First-principles data

crystal	symmetry	case	theory	remark	result	experimental value
CBr₂Se₄	No. 33	-	DFT (LDA)	doubtful: it relaxed to a cell whose proportions differ from the given one's by over 8%	average volume per atom 24.8 Å³ per atom	volume 26.82 Å³/atom (diffraction)
andalusite (Al₂SiO₅)	-	-	DFT-r2SCAN	-	onset energy of strong light absorption (abs. coeff. 10/μm) 7.804 eV; reflectance (589 nm) 5.671 %; refractive index at a wavelength of 589 nm 1.625; optical extinction coefficient at a wavelength of 589 nm 0.000; refractive index at a wavelength of 193 nm 1.808; optical extinction coefficient at a wavelength of 193 nm 0.036	refractive index 1.639 (andalusite)
C₄S₆	No. 14	at 6 GPa	HSE06+D3(BJ)	-	computed lowest direct bandgap 1.715 eV	-
magnesium molybdenum selenide (MgMo₅Se₈)	No. 216	cell parameters taken from MgCr₅Se₈	DFT-PBEsol	doubtful: the gap is so narrow that the bands may be crossed or inverted	computed lowest direct bandgap 0.129 eV	-
Nb2Co	P-3m1	-	SCAN+rVV10	-	computed band gap E_g 0.00 eV	-
Zr2TiS2Se4	P3m1	-1% biaxial strain in the (0001) plane	r2SCAN+D3(BJ)-ATM	-	E(ε) − E(0) 2.322 meV per atom; mean in-plane normal stress in the tension-positive convention -1.482 GPa	-
orthorhombic ZnGeN₂	No. 33	+1% [001] uniaxial strain	DFT-PBEsol	-	hole effective mass (harmonic mean over directions) 0.490 m₀; E(ε) − E(0) 1.122 meV per atom; longitudinal stress in uniaxial tension (+) or compression (−) 3.315 GPa	-
AlInB₈P₆Sb₄	No. 6	-2% [010] uniaxial strain	DFT-PBEsol	-	computed band gap E_g 0.00 eV	-
TiNi2Al5	P2/m	-	EAM (force field)	-	lowest zone-centre optic mode frequency (negative when imaginary) 110.8 cm⁻¹	-
intermetallic WCr₄Al	No. 216	-	DFT (LDA)	-	average DOS within approximately ±0.2 eV of the Fermi level 0.624 states/eV per atom	-
C28H32CdO9	C2	-	HSE06+D3	-	average volume per atom 9.2 Å³ per atom	volume 9.73 Å³/atom (295 K, diffraction)
CuTl5	P4/mmm	-	r2SCAN+SOC	doubtful: it includes the strain energy of another functional's geometry	ΔH_f 0.14 eV/atom	-
C36H30Te6	P-1	-	DFT-PBEsol	doubtful: it includes the strain energy of another functional's geometry	ΔH_f 0.13 eV/atom	-
calcium tin sulfide (CaSn₂S₃)	No. 164	at 1.5 GPa	DFT-HSE06	-	computed band gap E_g 0.83 eV	-
titanium aluminum nitride (TiAlN₂)	No. 8	-	r2SCAN-L	doubtful: it includes the strain energy of another functional's geometry	ΔE relative to the P3m1 configuration -68.28 meV per atom	-
strontium titanium iridium oxide (Sr₂TiIrO₆)	No. 12	cell parameters taken from Sr₂HfIrO₆	DFT-PBEsol	-	Debye temperature from elastic constants 464.0 K	-
intermetallic FeAgCu₂	No. 119	-	MACE-MPA-0 (machine-learned potential)	without LO-TO splitting	highest Γ-point phonon frequency 214 cm⁻¹	-
cobalt silver gold antimonide (Co₃AgAu₂Sb₆)	No. 148	-	OFR2	-	average DOS within approximately ±0.4 eV of the Fermi level 0.660 states/eV per atom	-
C₉H₄BrN₃S₂	No. 14	-	PBEsol0	-	computed lowest direct bandgap 3.301 eV	-
intermetallic Ti₃Co₂Cu₂	No. 139	at 3 GPa	rSCAN	-	magnetic moment per atom 0.22 μB per atom	-
HSbS₂	No. 12	-	rev-vdW-DF2	-	median photon energy of the optical transitions 3.813 eV	-
intermetallic Pt₂In	No. 139	at 15 GPa	DFT-r2SCAN	-	average volume per atom 15.6 Å³ per atom	-
L10 TiRh	-	shear strain of +4.5% between the [100] and [001] directions	DFT-r2SCAN	-	average nearest-neighbor distance ⟨d_NN⟩ 2.647 Å; distance from titanium to the closest atom in its first coordination shell 2.647 Å; maximum distance from Ti to its first-shell neighbors 2.950 Å	-
MgSnPSb	No. 24	cell parameters taken from MgSnPAs	DFT-r2SCAN	-	hole effective mass (harmonic mean over directions) 0.232 m₀	-